cubic STO [Pm-3m], +2.4% uniaxial strain parallel to [111] by PBEsol -> energy relative to the unstrained cell 6.126 meV/atom, uniaxial stress, positive in tension 6.744 GPa
Ge2SnTiO6 [P4/mmm] by PBEsol -> volume 12.1 Å³/atom
Li4 P4 Pb1 Si1 [Amm2] by PBEsol -> density of states within about 0.2 eV of the Fermi level 0.225 states/eV per atom
Se1 Te1 Zn2 [P-4m2], +0.5% isotropic strain within the (100) plane by PBEsol -> energy relative to the unstrained cell 0.209 meV/atom, mean in-plane stress, positive in tension 0.534 GPa
Al8 As3 P2 Sb3 [P3m1] by SCAN (remark: doubtful: it includes the strain energy of another functional's geometry) -> energy of formation -0.42 eV/atom
zinc-blende SnGe, at 4 gigapascals by PBEsol -> lattice constant a 5.981 Å, density 5.939 g/cm³, mean distance to the nearest neighbour 2.590 Å
β-germanium monotelluride by PBEsol -> volume 25.8 Å³/atom; vs experimental value: volume 27.27 Å³/atom (diffraction)
O6 Si1 Ti2 [C2], -2% uniaxial strain parallel to [001] by AM05 (remark: doubtful) -> mean electron mass 1.49 m_e
K3Sb [P63/mmc] by GW (G0W0@PBE) -> calculated band gap 0.78 eV; vs experimental value: band gap 1.1 eV (hexagonal, Na3As type, n-type)
Al1 Ni2 O6 Sb1 [R3], -1% isotropic strain within the (0001) plane by PBE -> net moment 0.00 μB/atom
Bi1 Sb1 Sn1 Te4 [R3m] by r2SCAN+rVV10 (remark: doubtful: the gap is so narrow that the bands may be crossed or inverted) -> calculated smallest direct gap 0.180 eV
ZnS [P63/mmc] by PBE+D3(BJ) (remark: doubtful: it includes the strain energy of another functional's geometry) -> energy of formation -0.61 eV/atom; vs experimental value: ZnS (cubic, F-43m): formation enthalpy -205.2 kJ/mol, or -1.063 eV/atom (298 K)
Ge1 Li8 O6 [P6_3cm], -0.5% uniaxial strain parallel to [1-100] by rigid-ion Morse (force field) -> energy relative to the unstrained cell 0.073 meV/atom, uniaxial stress, positive in tension -0.500 GPa
Se3 Te1 V2 [P3m1] by PBE+D3(BJ) -> density 6.438 g/cm³, mean distance to the nearest neighbour 2.508 Å, lattice constant a 3.373 Å, lattice constant c 12.21 Å, mean distance from the V site to its 6 nearest neighbours 2.527 Å
O1 Zr3 [P6_322], +0.5% isotropic strain within the (10-10) plane by r²SCAN -> calculated band gap 0.00 eV
Mg1 O6 Sc2 Zr1 [P2_1/c] by PBEsol -> energy of formation -3.36 eV/atom